Simulation summary

At the r²SCAN level, Ca<sub>2</sub>FSb (space group Pmmn) shows a bulk modulus B<sub>0</sub> of 47 GPa.

According to r²SCAN, C<sub>2</sub>CaN<sub>2</sub>S<sub>2</sub> (space group C2/c) has a magnetic moment per atom of 0.0 μB per atom.

At the r2SCAN+rVV10 level, beta-K<sub>2</sub>Te<sub>2</sub> (space group P6<sub>3</sub>/mmc) shows a formation energy of -1.0 eV per atom.

At the the RPA on formation and cohesion (on r2SCAN's orbitals) level, Co<sub>3</sub>Ni (space group Pm-3m) (remark: from ferromagnetic hcp Co) shows an E<sub>f</sub> (RPA) of -0.015 eV per atom.

According to HSE06, O<sub>9</sub>ScV<sub>3</sub> (space group C2/c) has a calculated direct gap E<sub>g</sub>^dir of 4.15 eV.

When Sr2CuTeO6 (I4/m) is measured, the volume is 12.49 Å³/atom (diffraction). According to HSE06, Sr2CuTeO6 (space group I4/mmm) has an atomic volume of 13 Å³/atom.

In experiments on InSc3 (P63/mmc), the ordered moment is 0.045 μB (for Sc, zero-field magnetization extrapolated to T = 0) and the saturation moment per atom is 0.0413 μB. According to r²SCAN, hexagonal InSc<sub>3</sub> (space group P6<sub>3</sub>/mmc) has a largest site-resolved magnetic moment of 0.46 μB, a magnetization of 0.24 T, a modulus of the electron spin polarization P(E<sub>F</sub>) of 80 % and a FM stabilisation energy against the most favourable competing order of 12 meV per magnetic atom.

At the the RPA on formation and cohesion (on r2SCAN's orbitals) level, Suzuki-type Li6MgBr8 (space group Fm-3m) shows a cohesive energy E<sub>coh</sub> from ACFDT-RPA of 3.07 eV per atom and an E<sub>f</sub> (RPA) of -1.78 eV per atom.

At the r2SCAN+rVV10 level, Ba8P5H (space group I-4) shows a magnetic moment per atom of 0.0 μB per atom.

According to r²SCAN, Ir<sub>3</sub>Si (space group I4/mcm) has an atomic volume of 14 Å³/atom.

According to r²SCAN, the (100) facet of Fe<sub>5</sub>Si<sub>3</sub>Zr (space group P2<sub>1</sub>/m) has a surface energy σ of 2.2 J m-2.

At the HSE06 level, kotoite-type B<sub>2</sub>Mg<sub>3</sub>O<sub>6</sub> shows a calculated E<sub>gap</sub> of 7.3 eV.

At the r²SCAN level, Y2Co3P4 (space group P-4m2) (remark: the magnetic order is undecided) shows a magnetic moment per atom of 0.1 μB per atom.

At the r²SCAN level, C<sub>5</sub>Hf<sub>6</sub>O (space group C2/m) shows a formation energy of -1.4 eV per atom.

When BaIrO3 (C2/c) is measured, the density is 9.17 g/cm³ (6H, crystallographic density). According to r²SCAN, BaIrO<sub>3</sub> (space group C2/c) has a volumetric mass density of 9.15 g/cm3, an E<sub>hull</sub> (compound itself excluded from the hull) of 36 meV per atom, an E<sub>coh</sub> of 5.33 eV per atom and a Fermi-level density of states of 0.40 per eV per atom.

According to r²SCAN, Fe<sub>4</sub>Ni<sub>15</sub>Zn (space group P4/mmm) has a volumetric mass density of 8.94 g/cm3, an E<sub>hull</sub> (compound itself excluded from the hull) of 0 meV per atom, an E<sub>coh</sub> of 4.63 eV per atom and a Fermi-level density of states of 0.51 per eV per atom.

At the r²SCAN level, ordered Ga<sub>0.5</sub>Al<sub>0.5</sub>PO<sub>4</sub> (space group P3<sub>1</sub>21) shows a volumetric mass density of 3.08 g/cm3, an E<sub>hull</sub> (compound itself excluded from the hull) of 1 meV per atom and an E<sub>coh</sub> of 5.58 eV per atom.

According to r²SCAN, the (11-2) surface of Y2PtZn (space group P21/m) has a work function Φ of 3.4 eV.

According to r²SCAN, ordered Hf<sub>0.25</sub>Zr<sub>0.75</sub>O<sub>2</sub> (space group I-42m) has a shear modulus of 67 GPa and a modulus of elasticity of 180 GPa.

In experiments on Mn2AlB2 (Cmmm), the volume is 9.35 Å³/atom (diffraction). At the r²SCAN level, Mn2AlB2 MAB phase (space group Cmmm) (no spin) shows an atomic volume of 9 Å³/atom.

At the AMSET (on r2SCAN's bands) level, Se<sub>3</sub>Tb<sub>2</sub> (space group Pnma) shows a μ<sub>e</sub> in the photovoltaic cell of 61.0 cm²/(V s) and a hole drift mobility in the PV cell of 29.4 cm²/(V s).

When La4O4Se3 (Amm2) is measured, the optical gap is 1.9 eV (roughly, at an unstated temperature, by diffuse reflectance). According to evGW0 from r2SCAN, La<sub>4</sub>O<sub>4</sub>Se<sub>3</sub> (space group Amm2) has an evGW0 direct band gap of 2.96 eV.

At the r²SCAN level, CsCuGd<sub>2</sub>Te<sub>4</sub> (space group C2/m) shows a volumetric mass density of 6.02 g/cm3, an E<sub>hull</sub> (compound itself excluded from the hull) of -4 meV per atom and an E<sub>coh</sub> of 4.08 eV per atom.

According to spin-polarised G0W0@r2SCAN (with PBEsol+U's spin-orbit coupling added), CrO<sub>4</sub>V-III (start: r²SCAN) has a r2SCAN+G0W0 band gap with SOC of 3.19 eV, a conduction band edge spin splitting (r2SCAN+G0W0 with SOC) of 0.00 eV and a r2SCAN+G0W0+SOC separation between the conduction band edge and the lowest unoccupied d state of 0.00 eV.